DFT results

ZrN (P63/mmc), (10-10) surface, 8.3 Å film by r²SCAN => theoretical Eg 0.00 eV [measured: bulk ZrN (phase not stated): band gap = 0 eV (metallic, no gap)]
(1 0 0)-oriented LuRu2Si2 surface (I4/mmm, No. 139), 4.2 Å thick film by GGA-PBEsol => work function Φ 4.27 eV
Na3SbO3 (I-43m, No. 217), P_O, 1 in every 12 substituted by GGA-PBEsol => net μ_spin per cell 1 μ_B, maximum local spin moment 0.233 μ_B
HfTa4C5 (C2/m, No. 12), neutral N_i, 30-atom supercell, elemental reference states by GGA-PBEsol => formation enthalpy 3.58 eV
β-H2CdO2, neutral Li_i, 30-atom supercell, elemental reference states by MACE-MPA-0+D3(BJ) (machine-learned potential) => formation enthalpy -1.28 eV
CdZnSSe (R3m, No. 160) by GGA-PBE (remark: doubtful: it includes the strain energy of another functional's geometry) => ΔEf -0.61 eV atom⁻¹
(11-20)-oriented MgZnO2 surface (P3m1, No. 156), 6.5 Å thick film by GGA-PBE => electron affinity 3.13 eV
cotunnite-type SrH2 (Pnma), neutral Li interstitial, 24-atom cell by GGA-PBE (remark: doubtful: the moment doesn't fit the electron count, so bands are partly filled on this k-mesh) => net μ_spin per cell 0.750 μ_B, maximum local spin moment 0.030 μ_B
K8Sb5P (Cm, No. 8) by GGA-PBE => D_calc 2.846 g/cm^3, mean nearest-neighbour (NN) spacing 3.215 Å, lattice parameter a 12.39 Å, unit-cell parameter b 5.357 Å, cell parameter along the c axis 16.75 Å, lattice angle β of the conventional cell 90.07 degrees
SnGe4Si (P3m1, No. 156), neutral Ge_Si, 24-atom supercell, elemental reference states by PET-OMAD-S (machine-learned potential) => formation enthalpy -0.09 eV
(1 0 0)-oriented Sc5InN6 surface (C2/m, No. 12), 9.5 Å thick film by GGA-PBE (remark: doubtful: it includes the strain energy of another functional's geometry) => surface energy per unit area 2.71 J/m^2
Ga2AlInO6 (R3, No. 146), neutral In_Ga (site 1 of 2), 40-atom supercell, elemental reference states by LAK (remark: doubtful: it includes the strain energy of another functional's geometry) => formation enthalpy 1.32 eV
rutile TiO2 (P42/mnm), (110) surface, 6.5 Å film by GGA-PBEsol => ionisation energy 7.53 eV [measured: ionisation energy = 7.67 eV (single crystal, (110) face, UPS work function plus XPS valence-band edge)]
GaAl2PAs2 (P3m1, No. 156), neutral Cu_i, 24 atoms per supercell by GGA-PBE => theoretical maximum gap around the Fermi energy 0.774 eV, theoretical occupied-unoccupied gap 0.000 eV
HfZrTi2Si8 (Cm, No. 8), Ta_Ti, 1 in every 4 substituted by DFT-LDA => near-Fermi-level density of states (DOS, window half-width ≈ 0.4 eV) 0.338 states/eV per atom
MgPbSn2O6 (R3, No. 146), Cl_O (3-fold site), 1 in every 18 substituted by SevenNet-l3i5 (machine-learned potential) => substitution energy E_sub 2.22 eV
MgO (P42/mnm, No. 136), neutral Mg_i, 32 atoms per supercell by DFT-LDA => theoretical maximum gap around the Fermi energy 2.765 eV, theoretical occupied-unoccupied gap 0.565 eV [measured: undoped MgO (phase not stated): band gap = 7.8 eV (bulk value, approximate)]
Sc2TaNbO8 (C2) by MACE-MPA-0 (machine-learned potential) => ΔEf -3.22 eV atom⁻¹
SnGeS2 (Pmn21) by GGA-PBEsol => theoretical maximum gap around the Fermi energy 0.695 eV, theoretical occupied-unoccupied gap 0.695 eV
(1 0 0)-oriented tetragonal rutile VO2 surface, 4.6 Å thick film by GGA-PBEsol (remark: doubtful) => mean nearest-neighbour (NN) spacing 1.780 Å, separation of the film's two opposite outermost atomic planes 4.226 Å, shortest interatomic distance 1.776 Å
Hg3S2Te (C2) by PBE+D3(BJ) => lattice parameter a 7.683 Å, unit-cell parameter b 4.226 Å, cell parameter along the c axis 9.697 Å
(11-20)-oriented In2Al3P4As surface (R3m, No. 160), 8.0 Å thick film by DFT-LDA (remark: doubtful: it includes the strain energy of another functional's geometry) => surface energy per unit area 0.91 J/m^2
(0001)-oriented Pt2Si3 surface (P63/mmc, No. 194), 18.0 Å thick film by GGA-PBEsol => theoretical Eg 0.00 eV
InAs, (110) film, about 13 Å thick by RPBE => electron affinity 4.23 eV
K3AuSi4 (Pmmn, No. 59) by GGA-PBEsol => ΔEf -0.16 eV atom⁻¹
BaSrZrSnO6 (F-43m, No. 216) by DFT-LDA => theoretical Eg 4.47 eV
Sr3SnTi2O9 (Cmmm, No. 65) by GGA-PBE (remark: doubtful: it includes the strain energy of another functional's geometry) => ΔEf -2.80 eV atom⁻¹
zinc-blende AlAs (F-43m), (110) surface, 8.1 Å film by PET-OMAD-S (machine-learned potential) => surface energy per unit area 0.77 J/m^2
(3 1 1)-oriented PdAl2 surface (Fm-3m, No. 225), 5.3 Å thick film by r²SCAN => near-Fermi-level density of states (DOS, window half-width ≈ 0.2 eV) 0.629 states/eV per atom
Hf2Ge (I4/mcm, No. 140), neutral Ge_i, 24-atom simulation cell, Hf-rich chemical potentials by MACE-MPA-0 (machine-learned potential) => formation enthalpy 5.47 eV
Pt2Mo-type VNi2 (Immm, No. 71) by DFT-LDA => near-Fermi-level density of states (DOS, window half-width ≈ 0.2 eV) 0.807 states/eV per atom, average Fermi velocity 3.661 10⁵ m/s
Bi2Sb4Te9 (C2/m) by PBE+D3(BJ) => lattice parameter a 20.17 Å, unit-cell parameter b 4.309 Å, cell parameter along the c axis 14.13 Å, D_calc 7.056 g/cm^3, mean nearest-neighbour (NN) spacing 3.039 Å, lattice angle β of the conventional cell 128.1 degrees